Benchmark for Ni3In (P63/mmc)

Band gap
- calculated, vdW-DF: 0.00 eV
- calculated, AM05+SOC: 0.00 eV
- calculated, WC: 0.00 eV
- calculated, HSEsol: 0.00 eV
- calculated, HSE12s: 0.00 eV
- calculated, r2SCAN-L: 0.00 eV
- calculated, rev-vdW-DF2: 0.00 eV
- calculated, optB88-vdW: 0.00 eV
- calculated, LDA: 0.00 eV
- calculated, PBE: 0.00 eV
- calculated, MS0: 0.00 eV
- calculated, HSE06: 0.00 eV
- calculated, r2SCAN: 0.00 eV
- calculated, PBEsol: 0.00 eV
- expt.: 0 eV (a metal, no gap)

Formation energy
- calculated, LDA: -0.117 eV/atom
- calculated, MACE-MPA-0 (machine-learned potential): -0.068 eV/atom
- calculated, SevenNet-l3i5 (machine-learned potential): -0.091 eV/atom
- calculated, PBE: -0.064 eV/atom
- calculated, r2SCAN: -0.06 eV/atom
- calculated, PBEsol: -0.089 eV/atom
- calculated, AM05: -0.103 eV/atom
- calculated, r2SCAN+rVV10: -0.07 eV/atom
- expt.: -47.1 kJ/mol, or -0.122 eV per atom (formation enthalpy, at 298 K)
- expt.: -46.93 kJ/mol, or -0.1216 eV/atom (formation enthalpy, 298.15 K, experimental value quoted from Schmid)